Calculated properties

Zr2S (space group P63/mmc), Mo at the Zr position, 1 in 16 by r2SCAN -> density of states within about 0.4 eV of the Fermi energy 0.610 states/eV per atom
Zr2Hf2S5Te3, P at the S position (site 3 of 5) in a sheet, 1 in 15 by PBEsol -> density of states within about 0.4 eV of the Fermi energy 0.159 states/eV per atom
δ-molybdenum mononitride (space group P63mc), Fe at the Mo position (site 1 of 2), 1 in 16 by HSE06 -> density of states within about 0.4 eV of the Fermi energy 0.249 states/eV per atom, spin polarization around the Fermi energy -6.33 %, net magnetic moment of the simulation cell (spin only) 1.188 Bohr magnetons, largest single-site spin moment (m_max) 3.365 Bohr magnetons
Sc8HfGe3N3 (space group Cm), far pair by PBEsol -> density of states within about 0.4 eV of the Fermi energy 0.663 states/eV per atom
ZnCuPd3 (space group Cmcm) by r2SCAN -> density of states within about 0.4 eV of the Fermi energy 0.471 states/eV per atom
LaYGe3 (space group C2/c), Ca substituting for Y, 1 in 6 by HSE06 -> density of states within about 0.4 eV of the Fermi energy 0.404 states/eV per atom
La12InSn3 (space group P4/mmm), Al substituting for Sn (site 1 of 2), 1 in 6 by PBEsol -> density of states within about 0.4 eV of the Fermi energy 1.174 states/eV per atom
gupeiite (triiron silicide) by PBEsol -> density of states within about 0.4 eV of the Fermi energy 0.930 states/eV per atom, spin polarization around the Fermi energy 20.70 %, largest single-site spin moment (m_max) 2.482 Bohr magnetons [measured: ordered moment 1.35 μB (DO3 ordered, for Fe, polarized neutron diffraction)]